We ran r2SCAN meta-GGA on Zr$_{9}$Sn$_{4}$N$_{6}$ [R$\bar{3}$m] and found that its bulk modulus B is 160 GPa.
We ran HSE06 hybrid DFT on BeGa$_{2}$SiN$_{4}$ [Pc] and found that its formation energy is -0.9 eV/atom.
We ran r2SCAN+rVV10 on ZnIn2(P2S6)2 [P2] and found that its bulk modulus B is 30 GPa.
We ran r2SCAN meta-GGA on TlRh$_{3}$O$_{6}$ [Cmcm] and found that its bulk modulus B is 60 GPa.
When ordered Mg$_{0.5}$Hg$_{0.5}$SiO$_{3}$ [C2/c] is calculated with r2SCAN meta-GGA, the formation energy is -2.5 eV/atom.
When CaTa$_{2}$O$_{6}$ [P4$_{2}$/mnm] is calculated with r2SCAN meta-GGA, the crystallographic density D$_{x}$ is 7.31 g cm⁻³, the energy relative to the most stable decomposition products is 75 meV atom⁻¹ and the cohesive energy of the solid is 7.11 eV/atom.
We ran r2SCAN meta-GGA on Zr$_{15}$N$_{16}$ [Im$\bar{3}$m] and found that its magnetic moment is 0.0 μB per atom.
We ran r2SCAN meta-GGA on NiRhBi4 [P2/m] and found that its magnetic moment is 0.0 μB per atom.
We ran r2SCAN+U on CaFeHfSb2(PO4)6 [R3] and found that its formation energy is -2.5 eV/atom.
We ran r2SCAN meta-GGA on the (011) surface of LiSrBiMoO6 [P21] and found that its surface energy γ is 0.5 J/m^2.
We ran r2SCAN meta-GGA on the (001) surface of W6GaSi [Pmma] (remark: on (001), next to Ga and Si) and found that its r²SCAN co-adsorption energy of adjacent H$_{2}$ fragments is -0.90 eV.
We ran r2SCAN meta-GGA on the (101) surface of Na3CrO4 [P-42m] and found that its ionisation energy is 2.4 eV.
We ran r2SCAN meta-GGA on La$_{5}$Ni$_{6}$MoN$_{18}$ [Cm] and found that its computed band gap is 0.0 eV.
We ran HSE06 with spin-orbit coupling where it matters, at 300 K on ScGaO3 [C2/m] and found that its density of states effective mass for electrons m$_{de}$ with the HSE06 hybrid functional is 0.45 m0.
We ran r2SCAN meta-GGA on the (110) SrMgSi$_{2}$O$_{6}$ surface [C2/c] and found that its ionisation energy is 7.1 eV.
We ran HSE06 hybrid DFT on ThTi$_{2}$O$_{6}$ [C2/c] (spin polarization neglected) and found that its mean atomic volume is 12 Å³/atom. Experimentally, ThTi2O6 (C2/c) has a volume of 12.11 Å³/atom (diffraction).